Computed values

With HSE06, we obtain for the (10-11) surface of TaCo6Ge6 in P6/mmm (3.7 Å film) a calculated band gap of 0.0 eV.
With r²SCAN+SOC, we obtain for a (100) slab of tetragonal SrCuIn3 in I4mm (thickness t = 4.5 Å) a calculated band gap of 0.0 eV.
With HSEsol, we obtain for a (110) surface slab of ThIrBi (ca. 7 Å thick, outermost thorium exchanged for lanthanum) a calculated band gap of 0.0 eV.
Calculations on a (11-20) slab of hexagonal Ba2Ag2AsSb in P-6m2 (thickness t = 4.7 Å) with PBEsol yield a calculated band gap of 0.8 eV.
With HSE06, we obtain for a (001) slab of monoclinic PdAu3Al in C2/m (thickness t = 18.4 Å) a calculated band gap of 0.0 eV.
With HISS, we obtain for a (010) surface slab of Hf5TaC6 (around 15 Å thick, {110} surface in the parent cubic setting, substitutional Si on the outermost C sites) a calculated band gap of 0.0 eV.
Calculations on tetragonal TaNb2CrN2 in P4/nmm with PBEsol yield a calculated band gap of 0.0 eV.
With r2SCAN, we obtain for tetragonal SnGe6Si in I-4 a calculated band gap of 0.3 eV.
Calculations on tetragonal YPd2Bi in P4/mmm with MS0 yield a calculated band gap of 0.0 eV.
Calculations on cubic MgLaAgIn in F-43m with HSE06 yield a calculated band gap of 0.0 eV.
Calculations on a (100) slab of orthorhombic CsK2Au2 in Cmc21 (thickness t = 5.1 Å) with HSE06 yield a calculated band gap of 0.0 eV.
Calculations on a (100) slab of tetragonal SrCuZnGe2 in P4/nmm (thickness t = 6.4 Å) with HSE03 yield a calculated band gap of 0.0 eV.
With HSE06, we obtain for monoclinic Zn2Y3InGe2N8 in C2 a calculated band gap of 2.2 eV.
Calculations on Sr2TeS in P4/mmm with rev-vdW-DF2 yield a calculated band gap of 1.9 eV.
Calculations on a (010) surface slab of Ag5Cu (t_film ≈ 8 Å, surface ∥ parent {11-20}_hex) with BEEF-vdW yield a calculated band gap of 0.0 eV.
Calculations on a (100) slab of tetragonal ScTi2PtN in I4/mcm (thickness t = 5.7 Å) with HISS yield a calculated band gap of 0.0 eV.
With HSE06+D3(BJ), we obtain for monoclinic Ag2TeSO6 in Cm a calculated band gap of 0.0 eV.
With HSE12, we obtain for 1T-niobium disulfide in P-3m1 a calculated band gap of 0.0 eV. Measurements on NbS2 (P63/mmc) find a band gap of 0 eV (a metal, no gap).
Calculations on a (110) surface slab of YbIr (ca. 12 Å thick, outermost iridium exchanged for silver) with MS-B86bl (remark: 4f levels left out) yield a calculated band gap of 0.0 eV.
Calculations on tetragonal Ba2NiO4 in I4/mmm with HSE06 yield a calculated band gap of 0.0 eV.
Calculations on a (11-20) slab of rhombohedral Ba2Pt2Al in R-3m (thickness t = 8.7 Å) with MS0 yield a calculated band gap of 0.0 eV.
With HSE06, we obtain for orthorhombic Ba4MgZnBi4 in I222 a calculated band gap of 0.8 eV.
With HSE06, we obtain for a (001) slab of monoclinic Y2PbTe4 in C2/m (thickness t = 13.6 Å) a calculated band gap of 0.9 eV.
Calculations on the (101) surface of RhNi4Al5 in P4/mmm (8.5 Å film) with r2SCAN yield a calculated band gap of 0.0 eV.